| formula | space group | system | theory | remark | result | experiment |
|---|---|---|---|---|---|---|
| tantalum(IV) oxide (TaO$_{2}$) | #205 | - | SevenNet-l3i5 (machine-learned potential) | - | volume 11.0 Å³/atom | TaO2 (I41/a): volume = 11.31 Å³/atom (diffraction) |
| rutile WO2 | P42/mnm | - | DFT (PBEsol) | - | volume 10.9 Å³/atom | WO2 (P21/c): volume = 11.09 Å³/atom (diffraction) |
| Cd$_{2}$Mg$_{3}$S$_{3}$Se$_{2}$ | #160 | - | PET-OMAD-S (machine-learned potential) | - | lowest optical phonon at the zone centre (negative if imaginary) 28.10 cm⁻¹ | - |
| lithium tin nitride (Li$_{2}$SnN$_{2}$) | #164 | under uniaxial strain of +1.5% in the [0001] direction, other dimensions fixed | GW (G0W0@LDA) | - | calculated smallest direct gap 3.204 eV | - |
| SnSi$_{4}$C$_{2}$Ge$_{3}$ | #8 | uniaxial strain ε = -2% along [001] | DFT (PBEsol) | - | lattice constant a 12.09 Å; lattice constant b 3.669 Å; lattice constant c 8.696 Å; density 4.623 g/cm³; mean distance to the nearest neighbour 2.055 Å; shortest distance from Si to its first shell of neighbours 1.864 Å | - |
| ordered Ir$_{2}$Si$_{0.5}$Ge$_{0.5}$ | #187 | - | MACE-MPA-0 (machine-learned potential) | - | volume 14.2 Å³/atom | - |
| molybdenum ferrite (Fe$_{2}$MoO$_{4}$) | #74 | - | PBE+U | - | volume 11.9 Å³/atom | - |
| magnesium metasilicate (MgSiO$_{3}$) | #12 | uniaxial strain ε = +2.25% along [010] | DFT (PBE) | - | mean electron effective mass 0.43 m_e | - |
| ordered Mg$_{0.5}$Zn$_{0.5}$O | #123 | under uniaxial strain of -4.5% in the [100] direction, other dimensions fixed | DFT (PBEsol) | without LO-TO splitting | highest zone-center phonon frequency 506 cm-1 | - |
| indium aluminum gallium oxide (In$_{2}$AlGaO$_{6}$) | #187 | - | r2SCAN meta-GGA | - | calculated smallest direct gap 2.780 eV | - |
| NaMgBO3 | C2/c | -0.5% uniaxial strain along [100] | DFT (PBEsol) | - | volume 10.0 Å³/atom | unstrained NaMgBO3 (C2/c): volume = 10.02 Å³/atom (295 K, diffraction) |
| Fe3Co2Ni7 | P-4m2 | - | SevenNet-0 (machine-learned potential) | - | shear modulus (Hill average) 50.33 GPa; Young's modulus (Hill average) 136.9 GPa; elastic constant C11 207.4 GPa; elastic constant C12 146.8 GPa; elastic constant C13 141.0 GPa; elastic constant C33 193.5 GPa | - |
| zinc telluride (ZnTe) | #216 | (001) plane strained biaxially by -1% | DFT (PBE) | - | volume 29.2 Å³/atom | unstrained ZnTe (F-43m): volume = 28.08 Å³/atom (diffraction) |
| α-Sn | Fd-3m | - | GFN1-xTB (tight binding) | - | volume 34.4 Å³/atom | volume = 34.19 Å³/atom (diffraction) |
| ordered In$_{0.75}$Ga$_{0.25}$N | #156 | - | r2SCAN meta-GGA | - | calculated smallest direct gap 0.189 eV | - |
| WC-type niobium(III) nitride | #187 | uniaxial strain ε = +1% along [0001] | TPSS | - | density of states within about 0.2 eV of the Fermi level 0.099 states/eV per atom | - |